First-principles data

We ran PBEsol on Fe2YSi2 (I4/mmm) and found that its theoretical VBM–CBM gap is 0.00 eV.

We ran rev-vdW-DF2 on CdCl2 (R-3m, no. 166) (-0.75% uniaxial strain parallel to [1-100]) and found that its theoretical VBM–CBM gap is 3.28 eV. When unstrained CdCl2 (R-3m) is measured, the band gap is 6.4 eV (single crystal, near-normal-incidence reflectance).

When BiSbSe2Te (P2/m, no. 10) is calculated with HSE06, the theoretical VBM–CBM gap is 0.66 eV. Experimentally, BiSbSe2Te (alloy, R-3m) has a band gap of 0.16 eV (300 K, onset of infrared transmittance).

When Rb2KAsF6 (Fm-3m, no. 225) (+0.75% shear deformation between [001] and [110]) is calculated with PBEsol, the theoretical VBM–CBM gap is 4.47 eV.

When Ag4Bi (Ccce, no. 68) (at 1.5 GPa) is calculated with LDA, the theoretical VBM–CBM gap is 0.00 eV.

When Sr2ZrTiO6 (P4/mmm, no. 123) is calculated with HSE06, the theoretical VBM–CBM gap is 3.90 eV.

When Sr3Fe2O5I2 (I4/mmm, no. 139) is calculated with PBE+D2, the theoretical VBM–CBM gap is 0.00 eV.

We ran LDA+U on Hg3S2Se (Imm2, no. 44) and found that its theoretical VBM–CBM gap is 0.00 eV.

We ran GW (G0W0 from PBE) on Pb2ZrTiO6 (Pmm2) (+1.5% biaxial strain in the (010) plane) (remark: doubtful: the step to a band edge, which was taken from another method's bands, may not hold here) and found that its theoretical VBM–CBM gap is 3.62 eV.

When TlAlCO (P63mc, no. 186) is calculated with HSE06, the theoretical VBM–CBM gap is 0.49 eV.

When 3C-SiC is calculated with HSE06@PBE, the theoretical VBM–CBM gap is 2.26 eV. In experiments on it, the band gap is 2.4 eV (beta).

We ran PBE on FePtNi2 (Fm-3m, no. 225) (remark: doubtful) and found that its theoretical VBM–CBM gap is 0.00 eV.

We ran HSE06 on Ge5SnN8 (Pm, no. 6) and found that its theoretical VBM–CBM gap is 2.72 eV.

When Sr2HfZrO6 (I4/m, no. 87) (-3% isotropic strain within the (110) plane) is calculated with HSE06, the theoretical VBM–CBM gap is 5.45 eV.

When Ge11Si (Cm, no. 8) is calculated with HSE06, the theoretical VBM–CBM gap is 0.59 eV.

We ran PBE0@PBE on MgZnO2 (R3m) (-2.4% biaxial strain in the (0001) plane) and found that its theoretical VBM–CBM gap is 4.24 eV. As measured, Mg0.5Zn0.5O (alloy) has a band gap of 4.5 eV (film).

We ran r2SCAN on MgCdSn2O6 (R3, no. 146) and found that its theoretical VBM–CBM gap is 2.18 eV.

When Ga3InN4 (P3m1, no. 156) is calculated with GW (G0W0 from PBE), the theoretical VBM–CBM gap is 1.54 eV. As measured, In0.25Ga0.75N (alloy, wurtzite, P63mc) has a band gap of 2.71 eV (film, spectroscopic ellipsometry).

We ran HSE06@PBE on Na2TaNbO6 (R3, no. 146) (+3% isotropic strain within the (0001) plane) and found that its theoretical VBM–CBM gap is 4.44 eV.

We ran GW (G0W0 from PBE) on Sb2SSeTe (R3m, no. 160) (remark: doubtful: the step to a band edge, which was taken from another method's bands, may not hold here) and found that its theoretical VBM–CBM gap is 0.28 eV.

We ran LDA on RuNiGaAl (P4mm, no. 99) (-2% isotropic strain within the (001) plane) and found that its theoretical VBM–CBM gap is 0.00 eV.

We ran PBE on BC2N (P2221) (-2.4% biaxial strain in the (010) plane, other dimensions held) and found that its theoretical VBM–CBM gap is 2.17 eV. In the lab, unstrained BC2N (phase not stated) shows a band gap of 2.0 eV.

We ran PBE on Zn6SeS2Te3 (P31m, no. 157) (+1.6% isotropic strain within the (0001) plane) and found that its theoretical VBM–CBM gap is 0.43 eV.

We ran r2SCAN+D3(BJ) on AsF5 (I4/m, no. 87) (at 2 GPa) and found that its theoretical VBM–CBM gap is 4.37 eV.

When NiAs-type CrTe (P63/mmc) (+0.75% shear strain between [11-20] and [0001]) is calculated with LDA, the theoretical VBM–CBM gap is 0.00 eV. In experiments on unstrained CrTe (B8_1 (NiAs type), P63/mmc), the band gap is 0 eV (metallic, no gap).

When GaSc3O6 (R3, no. 146) (+2% equibiaxial strain in (0001), other strain components zero) is calculated with HSE06, the theoretical VBM–CBM gap is 5.86 eV.

When AgBeSb (P63mc) is calculated with HSE03, the theoretical VBM–CBM gap is 0.00 eV.

When WTiO4 (Cmmm, no. 65) (-1.5% equibiaxial strain in (100), other strain components zero) is calculated with TPSS, the theoretical VBM–CBM gap is 0.00 eV.

When PdTe2 (Pa-3, no. 205) is calculated with HSEsol (remark: doubtful: the step to a band edge, which was taken from another method's bands, may not hold here), the theoretical VBM–CBM gap is 0.00 eV. Experiment gives PdTe2 (P-3m1) a band gap of 0 eV (a metal, no gap).

We ran PBEsol on Ni3Sn2Bi2 (C2/m, no. 12) (-1.5% isotropic strain within the (001) plane) and found that its theoretical VBM–CBM gap is 0.00 eV.

We ran r2SCAN on alpha-TiPd and found that its theoretical VBM–CBM gap is 0.00 eV.

We ran PBE0@PBE on HfZrO4 (P-4m2, no. 115) (-0.8% isotropic strain within the (110) plane) and found that its theoretical VBM–CBM gap is 6.95 eV.